DFT results

Sc2GaInN4 [P3m1] (P3m1 order with 20% unlike pairs) was studied in hybrid DFT (HSE06), where its calculated band-gap energy equals 2.64 eV.
Within DFT (PBE), PbF2 [Fm-3m] is found to have a mean atomic volume of 17.9 Å^3/atom. Experiment gives it a volume of 18.02 Å³/atom (diffraction).
Within DFT (PBE), ZrAl4C4 [P-3m1] (at 16 GPa) is found to have a mean density of states in a window of roughly ±0.4 eV centred on EF of 0.120 states/eV per atom.
RhCuAl4 [Cmmm] was studied in DFT (r2SCAN), where its mean density of states in a window of roughly ±0.2 eV centred on EF equals 0.365 states/eV per atom.
Within PBE+D3(BJ), γ-indium monoselenide (+3% uniaxial strain along [0001], other dimensions held) is found to have a calculated band-gap energy of 0.45 eV. When unstrained InSe (γ, R3m) is measured, the band gap is 1.26 eV (single crystal, 300 K, direct).
Within HSE06@PBE, CaRbBr2I [Pmma] is found to have a calculated minimum direct band gap of 4.419 eV.
SnSi4C5 [P3m1] was studied in GLLB-SC, where its average electron effective mass equals 0.38 m_0.
SnCSi6 [R3m] was studied in GFN1-xTB (tight binding), where its mean atomic volume equals 19.8 Å^3/atom.